Computed values

Ni3ZnAl2 in P4/mmm | SG4 | electronic DOS in a window of about ±0.2 eV centered on the Fermi energy 0.464 states/eV per atom
orthorhombic Al4GaLa2Si in Amm2, no. 38 | DFT-r2SCAN (remark: doubtful) | electronic DOS in a window of about ±0.2 eV centered on the Fermi energy 0.276 states/eV per atom
monoclinic Pt2NbS4Se2 in C2/m, no. 12 | r²SCAN+D3(BJ) | electronic DOS in a window of about ±0.2 eV centered on the Fermi energy 0.466 states/eV per atom
tetragonal WCs2Br4I2 in I4/mmm, no. 139 | WC (remark: doubtful: a missing or small moment may come from starting with too little spin, or none) | electronic DOS in a window of about ±0.2 eV centered on the Fermi energy 1.304 states/eV per atom
orthorhombic In2IrCa in Cmcm, no. 63 | DFT-r2SCAN | electronic DOS in a window of about ±0.2 eV centered on the Fermi energy 0.452 states/eV per atom
tetragonal V5NbC4 in P4/m, no. 83 | SCAN | electronic DOS in a window of about ±0.2 eV centered on the Fermi energy 0.490 states/eV per atom
hexagonal InBaP in P63/mmc, no. 194 | DFT (LDA) | electronic DOS in a window of about ±0.2 eV centered on the Fermi energy 0.479 states/eV per atom | single-crystal elastic constant C11 54.36 GPa | single-crystal elastic constant C12 59.70 GPa | single-crystal elastic constant C13 24.74 GPa | single-crystal elastic constant C33 60.65 GPa | single-crystal elastic constant C44 28.89 GPa
orthorhombic FeB in Cmcm, no. 63 | DFT-PBEsol | electronic DOS in a window of about ±0.2 eV centered on the Fermi energy 0.816 states/eV per atom | avg. Fermi velocity vF 2.460 10⁵ m/s | degree of spin polarisation around EF -55.79 % | maximum atom-resolved spin moment 1.177 μB | magnetocrystalline anisotropy energy (positive for an easy axis) 0.029 meV/atom | MCA energy density (+ easy axis, − easy plane) 0.601 MJ/m³ [experiment: FeB (Pnma): ordered moment 1.1 μB (for Fe, 4 K, magnetisation), magnetic anisotropy constant 0.4 MJ/m³ (an effective constant for the orthorhombic crystal, at room temperature)]
W3Se4Te2 in Cm, at 4.5 GPa | DFT-HSE06 | electronic DOS in a window of about ±0.2 eV centered on the Fermi energy 0.294 states/eV per atom
Zr2GeC MAX phase in P63/mmc | mTASK | electronic DOS in a window of about ±0.2 eV centered on the Fermi energy 0.334 states/eV per atom
Hf2Ge in I4/mcm, +1.6% biaxial strain in the (110) plane | r²SCAN+SOC (remark: doubtful) | electronic DOS in a window of about ±0.2 eV centered on the Fermi energy 0.371 states/eV per atom
CsCl-type TiCu | DFT-PBEsol | electronic DOS in a window of about ±0.2 eV centered on the Fermi energy 0.897 states/eV per atom | avg. Fermi velocity vF 2.848 10⁵ m/s | degree of spin polarisation around EF 0.69 % | maximum atom-resolved spin moment 0.580 μB
hexagonal YPo in P63/mmc, no. 194 | DFT-r2SCAN | electronic DOS in a window of about ±0.2 eV centered on the Fermi energy 0.648 states/eV per atom
trigonal Co2MoW2Si4 in P3m1, no. 156 | DFT-r2SCAN | electronic DOS in a window of about ±0.2 eV centered on the Fermi energy 0.288 states/eV per atom | Hill-averaged shear modulus GH 55.15 GPa | VRH Young's modulus 151.5 GPa | single-crystal elastic constant C11 263.0 GPa | single-crystal elastic constant C12 179.2 GPa | single-crystal elastic constant C13 152.7 GPa
ScPtNiCu in Pmmm | rMS-RPBEl | electronic DOS in a window of about ±0.2 eV centered on the Fermi energy 0.234 states/eV per atom | avg. Fermi velocity vF 4.050 10⁵ m/s
cubic Cr3Si in Pm-3n, no. 223, biaxial ε∥ = +3%, (001) plane | AM05 | electronic DOS in a window of about ±0.2 eV centered on the Fermi energy 0.719 states/eV per atom | energy difference ΔE with respect to the unstrained lattice 32.53 meV/atom | average in-plane stress (tensile positive) 15.15 GPa
tetragonal FeMnSi2 in P4/mmm, no. 123 | DFT (LDA) | electronic DOS in a window of about ±0.2 eV centered on the Fermi energy 0.762 states/eV per atom | avg. Fermi velocity vF 3.298 10⁵ m/s
hcp Fe in P63/mmc, no. 194, strained +1.2% in shear between [11-20] and [1-100] | DFT-HSE06 | electronic DOS in a window of about ±0.2 eV centered on the Fermi energy 0.815 states/eV per atom | avg. Fermi velocity vF 5.180 10⁵ m/s | energy difference ΔE with respect to the unstrained lattice 1.092 meV/atom | shear stress 2.924 GPa
La5Ag4Sn in P4/mmm, +1.12% shear strain between [110] and [001] | r²SCAN+SOC | electronic DOS in a window of about ±0.2 eV centered on the Fermi energy 0.895 states/eV per atom
orthorhombic Au5CaSi2 in Immm, no. 71 | HSE12s+SOC | electronic DOS in a window of about ±0.2 eV centered on the Fermi energy 0.264 states/eV per atom
tetragonal MnPd8 in I4/mmm, no. 139 | r²SCAN+rVV10 | electronic DOS in a window of about ±0.2 eV centered on the Fermi energy 0.866 states/eV per atom | degree of spin polarisation around EF -26.41 % | maximum atom-resolved spin moment 4.242 μB
trigonal In5CuPd4 in P3m1, no. 156, biaxial ε∥ = +2%, (0001) plane | DFT-r2SCAN | electronic DOS in a window of about ±0.2 eV centered on the Fermi energy 0.409 states/eV per atom | energy difference ΔE with respect to the unstrained lattice 0.436 meV/atom | average in-plane stress (tensile positive) 0.452 GPa
tetragonal Ti2SiBiTe2 in P-4m2, no. 115 | optB88-vdW | electronic DOS in a window of about ±0.2 eV centered on the Fermi energy 0.546 states/eV per atom
orthorhombic MoTaB in Cmcm, no. 63 | vdW-DF-C09 | electronic DOS in a window of about ±0.2 eV centered on the Fermi energy 0.371 states/eV per atom
CaAgBi in P-6m2 | DFT-r2SCAN | electronic DOS in a window of about ±0.2 eV centered on the Fermi energy 0.184 states/eV per atom
L12 Pd3V, under uniaxial strain of +4.5% in the [001] direction, other dimensions fixed | TPSS | electronic DOS in a window of about ±0.2 eV centered on the Fermi energy 1.068 states/eV per atom | degree of spin polarisation around EF 81.21 % | maximum atom-resolved spin moment 1.438 μB | energy difference ΔE with respect to the unstrained lattice 21.92 meV/atom | stress along the uniaxial loading direction (positive for tension) 10.43 GPa
W2Ge3 in C2/m | DFT-PBEsol | electronic DOS in a window of about ±0.2 eV centered on the Fermi energy 0.447 states/eV per atom
CoNi4Ag3 in P4mm, +3% biaxial strain in the (100) plane | WC | electronic DOS in a window of about ±0.2 eV centered on the Fermi energy 1.099 states/eV per atom | degree of spin polarisation around EF -67.57 % | maximum atom-resolved spin moment 1.816 μB
tetragonal CoFe2ScC in P4/mmm, no. 123 | DFT-PBEsol | electronic DOS in a window of about ±0.2 eV centered on the Fermi energy 0.844 states/eV per atom | degree of spin polarisation around EF 3.53 % | maximum atom-resolved spin moment 0.291 μB
trigonal In2V3TiGe2 in P3m1, no. 156 | AM05 | electronic DOS in a window of about ±0.2 eV centered on the Fermi energy 0.887 states/eV per atom
CrB-type ZrSi, under uniaxial strain of +2.25% in the [100] direction, other dimensions fixed | SCAN | electronic DOS in a window of about ±0.2 eV centered on the Fermi energy 0.264 states/eV per atom | avg. Fermi velocity vF 4.734 10⁵ m/s
YbGa2Al2 in I4/mmm | r²SCAN-L | electronic DOS in a window of about ±0.2 eV centered on the Fermi energy 0.277 states/eV per atom